formula & symmetry & case & functional & remark & result & observed \\
\hline
KNbO3 & Amm2, #38 & neutral Nb-site vacancy, (100)-oriented, in-plane biaxial strain of -1%, supercell size 30 atoms & PBEsol & - & average outward displacement of the defect's nearest neighbors -0.236 angstrom; maximum host-atom displacement 1.547 angstrom & - \\
PdNiGe & P4/nmm, #129 & neutral Ni-site vacancy, 24-atom supercell, elemental reference states & LDA & doubtful: it includes the strain energy of another functional's geometry & E_form 1.34 eV & - \\
CdI2-type GeI2 & P-3m1, #164 & freestanding sheet, 4 monolayers & PBE0@PBE & - & calculated E_g (direct) 3.393 eV & bulk GeI2 (P-3m1): band gap 2.59 eV (optical measurement) \\
CoSn2 & I4/mcm & (101) surface, 8.2 Å film & LDA & - & D(E) averaged from about 0.2 eV below to about 0.2 eV above E_F 0.695 states/eV per atom & - \\
SnGe3Se4 & Pm-3m, #221 & - & LDA & - & mean atomic volume 22.3 Å3/atom & - \\
InAlPBi & Cm, #8 & - & r2SCAN+rVV10 & - & arithmetic mean of the Voigt and Reuss shear moduli 27.42 GPa; VRH Young's modulus 70.69 GPa; Voigt-Reuss-Hill Poisson ratio ν_VRH 0.289; polycrystalline longitudinal sound velocity 4.071 km/s; isotropic aggregate V_S 2.217 km/s; Debye temperature Θ_D from the average sound velocity 241.3 K & - \\
willemite-II Si3N4 & I-43d & - & HSEsol & - & calculated largest spacing between adjacent energy levels near the Fermi level 5.401 eV; calculated energy gap between occupied and unoccupied states 5.401 eV & Si3N4 (amorphous): band gap 5.0 eV (stoichiometric) \\
MgO & - & (110)-oriented film, approximately 12 Å thick, with Zn on the outermost Mg sites & HSE06@PBE & - & VBM depth below vacuum 7.14 eV & - \\